[LAK] Ta3Rh5 (space group Cmmm, No. 65), -0.8% (001) biaxial strain: theoretical band gap = 0.00 eV
[HSE06] Na2InGaTe4 (space group I-4): theoretical band gap = 2.20 eV
[HSE06] NaLaRuH6 (space group F-43m), +2.25% shear strain between [001] and [110]: theoretical band gap = 3.69 eV
[HSE06] BaPd2Zn2 (space group Fmmm): theoretical band gap = 0.00 eV
[PBEsol] Sr2Nb2O7 (space group C2/m, No. 12), keeping the Ca2Nb2O7 lattice: theoretical band gap = 4.08 eV; vs expt.: unstrained Sr2Nb2O7 (layered perovskite, Cmc21): band gap 4.0 eV
[HSE06] PbSe2 (space group Pa-3, No. 205): theoretical band gap = 1.01 eV
[HSE06] BeCd3Te4 (space group Cm, No. 8): theoretical band gap = 1.88 eV
[r2SCAN] W5Ag (space group Cmmm, No. 65), +1% (001) biaxial strain: theoretical band gap = 0.00 eV
[HSE06] AgGaS2 (space group I-42d, No. 122), keeping the AgInS2 lattice: theoretical band gap = 1.88 eV; vs expt.: unstrained AgGaS2 (I-42d): band gap 2.7 eV (77 K, photoluminescence excitation)
[LDA (VWN)] Cd2Ge2P3As (space group C2, No. 5): theoretical band gap = 0.33 eV
[HSE06] NbRu2Mo3 (space group Amm2): theoretical band gap = 0.00 eV
[r2SCAN+SOC] Nb3Ru4Mo (space group P4/mmm, No. 123): theoretical band gap = 0.00 eV
[GW (G₀W₀@HSE06)] BeSe (space group P42/mnm, No. 136): theoretical band gap = 4.43 eV; vs expt.: BeSe (adamantine, F-43m): band gap 4.3 eV (300 K)
[HSEsol] ZrRuRhGa (space group F-43m, No. 216), sheared by +1.12% between the [110] and [001] axes: theoretical band gap = 0.00 eV
[HSE06] Ag2Zn3 (space group P-3m1, No. 164): theoretical band gap = 0.00 eV
[HSE12] V2NbSi2 (space group P4/mbm, No. 127), keeping the Ti2NbSi2 lattice: theoretical band gap = 0.00 eV